Computed values

| Formula | Space group | Case | Functional | Remark | Calculated energy band gap [eV] | experiment |
|---|---|---|---|---|---|---|
| cubic ZrFe4Au | F-43m, cubic | - | r2SCAN meta-GGA | - | 0.00 | - |
| Y2O2Te | I4/mmm | at 2.5 GPa | HSE06 hybrid DFT | - | 1.68 | - |
| half-Heusler TiNiSn | F-43m, cubic | - | GW (G₀W₀@PBE) | - | 0.72 | - |
| Au2HgGeTe4 | I-42m | on the lattice of Au2HgSiTe4 | MVS | doubtful: the gap is so narrow that the bands may be crossed or inverted | 0.13 | - |
| rhombohedral LiLaO2 | R-3m, rhombohedral | - | DSH | - | 6.15 | - |
| monoclinic Ba5SrS2Se4 | C2/m, monoclinic | - | HSE06 hybrid DFT | - | 2.88 | - |
| AuCd-type MoPt | - | -2.4% biaxial strain parallel to (010), zero out-of-plane strain | MS-PBEl | - | 0.00 | - |
| cubic Pb2AlTaO6 | Fm-3m, cubic | - | DFT-LDA | - | 2.57 | - |
| BaPdSiGe2 | I4mm | +1% biaxial strain in the (100) plane | MS0 | - | 0.00 | - |
| orthorhombic LaWN3 | Cmcm, orthorhombic | - | optB88-vdW | - | 1.19 | LaWN3 (R3c): band gap 1.2 eV (powder) |
| orthorhombic Sr2CuO3 | Immm, orthorhombic | uniaxial strain ∥ [001]: -2% | r2SCAN+rVV10 | - | 0.00 | unstrained Sr2CuO3 (Immm): optical gap 1.5 eV (roughly, the absorption edge, at an unstated temperature) |
| triclinic Au4Sn2Se3STe2 | P1, triclinic | - | r2SCAN0 | - | 2.34 | - |
| trigonal CsNa2ScP2O8 | P-3m1, trigonal | - | HSE06 hybrid DFT | - | 6.09 | - |
| triclinic NbTe2Br2 | P-1, triclinic | - | M06-HF | - | 5.87 | - |
| tetragonal MgTiTa | P4/nmm, tetragonal | - | HSE12s | - | 0.00 | - |
| 2H-Ag | - | - | HSE12s | - | 0.00 | Ag (phase not stated): band gap 0 eV (a metal, no gap) |
| triclinic ScAsS2 | P1, triclinic | - | HSE06 hybrid DFT | - | 2.05 | - |
| trigonal ordered Hf0.5Ti0.5S2 | P-3m1, trigonal | +3.6% biaxial strain parallel to (0001), zero out-of-plane strain | r2SCAN0 | - | 2.04 | - |
| trigonal Mg3CoMn6O16 | P3m1, trigonal | - | BEEF-vdW | not the ground state | 0.55 | - |
| orthorhombic Mg3SSe2 | Immm, orthorhombic | - | revM06 | - | 4.60 | - |
| orthorhombic Pb2SnS3 | Immm, orthorhombic | +1% biaxial strain parallel to (010) | HSE06 hybrid DFT | - | 0.44 | - |
| monoclinic BaSrCa2O8 | C2/m, monoclinic | - | HSE06 hybrid DFT | - | 4.34 | - |
| trigonal BaSr2As2 | P-3m1, trigonal | - | HSE06 hybrid DFT | - | 2.07 | - |
| CdI2-type SnSe2 | - | - | SCAN0 | - | 2.23 | band gap 1.03 eV (n-type) |